Computed values

When RbIr3O6 in C2/m is calculated with MS-B86bl, the density of states within about 0.2 eV of the Fermi level is 0.721 states/eV per atom. When Nb5W4 in I4/mmm ((001) plane strained biaxially by -0.5%) is calculated with r²SCAN, the density of states within about 0.2 eV of the Fermi level is 0.777 states/eV per atom, the energy relative to the unstrained cell is 1.224 meV/atom and the mean in-plane stress, positive in tension is -1.912 GPa. When AgCuSe6 in C2/m is calculated with BEEF-vdW, the density of states within about 0.2 eV of the Fermi level is 0.353 states/eV per atom. When Nb2Co2In in P4/mbm (uniaxial strain ε = +1.5% along [100]) is calculated with GGA-PBEsol, the density of states within about 0.2 eV of the Fermi level is 0.750 states/eV per atom, the energy relative to the unstrained cell is 1.663 meV/atom and the uniaxial stress, positive in tension is 2.410 GPa. We ran GGA-PBEsol on W4Ru3Co in I4/mmm and found that its density of states within about 0.2 eV of the Fermi level is 0.920 states/eV per atom. We ran vdW-DF-cx on PtAg in R-3m and found that its density of states within about 0.2 eV of the Fermi level is 0.722 states/eV per atom and its mean Fermi velocity is 5.056 10⁵ m/s. When Mo2Si in P-62m is calculated with LDA, the density of states within about 0.2 eV of the Fermi level is 0.653 states/eV per atom. We ran GGA-PBEsol on Ti4PtGa in I422 and found that its density of states within about 0.2 eV of the Fermi level is 1.282 states/eV per atom. When PbSn2Cd2Te5 in I4mm (on the lattice of PbSn2Zn2Te5) is calculated with GGA-PBEsol, the density of states within about 0.2 eV of the Fermi level is 0.187 states/eV per atom. We ran r2SCAN+rVV10 on V2WCr2 in R-3m and found that its density of states within about 0.2 eV of the Fermi level is 0.552 states/eV per atom. When TiMoRu2 in P4/mmm ((100) plane strained biaxially by +1.6%) is calculated with TPSS (remark: doubtful: the average over energy may be far from the value at the Fermi level itself, and can even change the other way), the density of states within about 0.2 eV of the Fermi level is 0.766 states/eV per atom. When SrRuO3 in P63mc is calculated with GGA-PBEsol, the density of states within about 0.2 eV of the Fermi level is 0.648 states/eV per atom, the shear modulus (Hill average) is 21.13 GPa, the Young's modulus (Hill average) is 57.60 GPa, the elastic constant C11 is 109.1 GPa, the elastic constant C12 is 48.11 GPa and the elastic constant C13 is 12.92 GPa. In experiments on SrRuO3 (Pnma), the shear modulus is 60.1 GPa (sound velocities) and the Young's modulus is 161 GPa (sound velocities).